Within SCAN, monoclinic Hf2TeSe (Pc) is found to have a theoretical bandgap energy of 0.00 eV.
CaNiGeSi2 (I4mm) was studied in vdW-DF3-opt2, where its theoretical bandgap energy equals 0.00 eV.
cubic GaY2Ag (Fm-3m) (on the lattice of MgY2Ag) was studied in hybrid DFT (HSE06), where its theoretical bandgap energy equals 0.00 eV.
Within LDA (VWN), Ba2SSe (R-3m) is found to have a theoretical bandgap energy of 1.89 eV.
InAl4PAs4 (R3m) was studied in AM05, where its theoretical bandgap energy equals 0.86 eV.
Within N12, hexagonal LuAuGe (P63mc) (+2% uniaxial strain along [1-100]) is found to have a theoretical bandgap energy of 0.00 eV.
Within HSE12s, cubic SrAu2 (Fd-3m) is found to have a theoretical bandgap energy of 0.00 eV.
monoclinic Al3BiSb2O6 (C2/m) was studied in hybrid DFT (HSE06), where its theoretical bandgap energy equals 0.00 eV.
Within HISS, monoclinic Cu2CdSnTe3S (Cm) is found to have a theoretical bandgap energy of 1.19 eV.
Within TPSS, tetragonal CaYNO (P4/mmm) is found to have a theoretical bandgap energy of 0.78 eV.
Experimentally, ZnV2O6 (C2/m) has a band gap of 2.09 eV (powder, diffuse reflectance). Within B3LYP, orthorhombic ZnV2O6 (Amm2) is found to have a theoretical bandgap energy of 3.64 eV.
Within hybrid DFT (HSE06), orthorhombic LaAgZn2Al (Imm2) is found to have a theoretical bandgap energy of 0.00 eV.